## Au, (311) surface plane, 8.6 Å thick film
GGA-PBEsol results
surface energy per unit area: 1.20 J/m^2
observed: Au (fcc, Fm-3m): mean surface energy 1.4 J/m²

## GaB2As3 [P3m1, No. 156], C incorporated on the B sublattice (site 1 of 2), 1-in-8 replacement
MACE-MPA-0 (machine-learned potential) results
ΔE_sub: 2.00 eV

## La2Sb [I4/mmm, No. 139], (100) surface plane, 9.1 Å thick film
GGA-PBE results
work function φ: 2.01 eV

## Pb5S4Te [I4/m], neutral Pb vacancy (next to 4 S and 2 Te), 30-atom cell, from the pure elements
GGA-PBEsol results
E_f: 1.83 eV

## Al, (111) surface plane, 9.3 Å thick film
WC results
work function φ: 4.07 eV
observed: work function 4.25 eV (fcc, (111) face)

## Pb3S2Se [P-3m1, No. 164], (10-10) surface plane, 3.7 Å thick film
RPBE results
remark: doubtful: it includes the strain energy of another functional's geometry
surface energy per unit area: 0.33 J/m^2

## Zn2SSe [R3m, No. 160], neutral Zn vacancy defect (next to 1 S and 3 Se), calculated in a cell of 28 atoms
GGA-PBE results
theoretical widest DOS gap near the Fermi level E_F: 1.554 eV
theoretical occupied-unoccupied gap: 0.000 eV

## InGa2Al3N6 [Cm], neutral N vacancy (site 3 of 6), 24-atom cell
GGA-PBE results
average outward displacement of the defect's nearest neighbors: -0.038 Å
maximum atomic displacement in the host lattice: 0.161 Å

## WMo3Se2Te6 [Imm2, No. 44], Sb incorporated on the Se sublattice, 1-in-4 replacement
PET-OMat-S (machine-learned potential) results
remark: doubtful: it includes the strain energy of another functional's geometry
ΔE_sub: 1.52 eV

## InGa3Se3S [P3m1, No. 156]
PBE+D3(BJ) results
theoretical widest DOS gap near the Fermi level E_F: 0.763 eV
theoretical occupied-unoccupied gap: 0.763 eV

## Hf3TiO8 [Immm, No. 71], (010) surface plane, 10.1 Å thick film
MACE-MPA-0 (machine-learned potential) results
surface energy per unit area: 0.85 J/m^2

## Sn2S3Se [Cm, No. 8]
r²SCAN+D3(BJ) results
average interlayer distance d: 6.033 Å

## MgZnO2 [R-3m, No. 166], (11-20) surface plane, 7.6 Å thick film
GGA-PBE results
VBM depth below vacuum: 4.72 eV

## Rb4Al3GaO8 [P-4m2, No. 115]
GGA-PBE results
remark: doubtful: it includes the strain energy of another functional's geometry
formation enthalpy: -2.32 eV per atom

## NaLiTaNbO6 [C2, No. 5]
HSEsol results
theoretical VBM–CBM gap: 5.35 eV

## TeCrO6 [Pm, No. 6], 2D sheet, layer count 2
PBE+D3(BJ) results
remark: doubtful
conduction band minimum below the vacuum level: 6.82 eV

## Ti2CSi [Imm2], (100) surface, 4.4 Å film
DFT-LDA results
work function φ: 4.24 eV

## InN, (10-10) surface plane, 15.3 Å thick film
r2SCAN meta-GGA results
VBM depth below vacuum: 5.22 eV

## Sc4In3N7 [C2/m, No. 12], Cd incorporated on the In sublattice (site 1 of 2), 1-in-6 replacement
r2SCAN meta-GGA results
ΔE_sub: 1.88 eV

## Cs3CoF6 [Fm-3m, No. 225], (110) surface plane, 6.8 Å thick film
r2SCAN meta-GGA results
remark: not the ground state; doubtful: it includes the strain energy of another functional's geometry
surface energy per unit area: 0.09 J/m^2

## B3N2As [Imm2], (100) surface, 8.6 Å film
DFT-LDA results
conduction band minimum below the vacuum level: 4.43 eV

## Zn2GeO4 [I-42d, No. 122], neutral Ge vacancy defect, calculated in a cell of 28 atoms
GGA-PBEsol results
average outward displacement of the defect's nearest neighbors: 0.124 Å
maximum atomic displacement in the host lattice: 0.332 Å

## FePt2Ni4 [R-3m, No. 166]
EAM (force field) results
lowest q = 0 optical phonon frequency ν_opt (minus sign if imaginary): 36.92 cm-1

## ScGaAl2Se6 [R3], neutral Xe interstitial, 40-atom cell, from the pure elements
GGA-PBEsol results
E_f: 4.70 eV

## In2GaAlO6 [P-6m2], Sn substituting for In, 1 in 6
PET-OMat-S (machine-learned potential) results
ΔE_sub: 0.80 eV

## AgIn [C2/m, No. 12]
GGA-PBE results
a-axis length: 5.199 Å
b lattice parameter: 3.588 Å
unit cell dimension c: 4.964 Å
ρ: 8.511 g/cm3
average nearest-neighbor distance: 2.909 Å
β (conventional cell): 110.2 °

## hexagonal CsCdBr3
r2SCAN meta-GGA results
theoretical E_g (direct): 3.560 eV
observed: optical gap 4.1 eV (experimental value quoted from earlier work)

## Ga2PAs [P3m1, No. 156], (11-20) surface plane, 5.9 Å thick film
PET-OMAD-S (machine-learned potential) results
surface energy per unit area: 0.70 J/m^2

## FeCoPd2 [Pmmm, No. 47], (110) surface plane, 8.8 Å thick film
PW91 results
remark: doubtful: it includes the strain energy of another functional's geometry
surface energy per unit area: 1.69 J/m^2

## ScInN2 [R-3m], neutral Sc-on-In antisite, 28-atom cell, from the pure elements
r2SCAN meta-GGA results
E_f: -4.47 eV

## TiNbC2 [R-3m, No. 166]
MACE-MPA-0 (machine-learned potential) results
formation enthalpy: -0.74 eV per atom

## TaAs [I41md], Ge substituting for As, 1 in 18
SevenNet-0 (machine-learned potential) results
ΔE_sub: 0.34 eV